DFT results

Experiment gives Al0.4Ga0.6Sb (alloy, F-43m) a band gap of 1.16 eV (300 K, cast ingot, p-type 8.6e17 to 2.8e18 cm-3, optical).
Task: estimate the LDA result for Ga3Al2Sb5 (space group R3m) (+3% uniaxial strain along [1-100]) (remark: doubtful: the gap is so narrow that the bands may be crossed or inverted).
Answer: calculated Eg (direct) 0.107 eV

Task: estimate the r²SCAN result for orthorhombic MgO₅SiSn (space group Amm2) (+2.4% uniaxial strain parallel to [001]).
Answer: calculated Eg (direct) 3.213 eV

When MoO3 (orthorhombic alpha-MoO3, Pnma) is measured, the smallest direct gap is 3.2 eV (nanostructure, diffuse reflectance spectroscopy).
Q: What does rev-vdW-DF2 give for MoO3-II (space group P21/m)?
A: The calculated Eg (direct) is 2.632 eV.

Q: What does GW (G₀W₀@PBE) give for hexagonal GeSi (space group P6̄m2) (ε_biax = -1.5% in the (101̄0) plane, all other strains zero)?
A: The calculated Eg (direct) is 1.055 eV.

Experimentally, unstrained HfO2 (phase not stated) has a smallest direct gap of 5.9 eV.
Q: What does HSE06@PBE give for ferroelectric orthorhombic HfO₂ ([100] axis strained by +2%, remaining dimensions unchanged)?
A: The calculated Eg (direct) is 6.517 eV.

Q: What does GFN1-xTB (tight binding) give for monoclinic CGe₈Si₇ (space group Cm) (remark: doubtful: the gap is so narrow that the bands may be crossed or inverted)?
A: The calculated Eg (direct) is 0.036 eV.

Task: estimate the LDA result for cubic K₂NbO₆Ta (space group Fm3̄m) (at p = 7.5 GPa).
Answer: calculated Eg (direct) 1.830 eV

Q: What does PBE0@PBE give for tetragonal GeN₈Si₅ (space group I4̄) (at p = 8 GPa)?
A: The calculated Eg (direct) is 6.296 eV.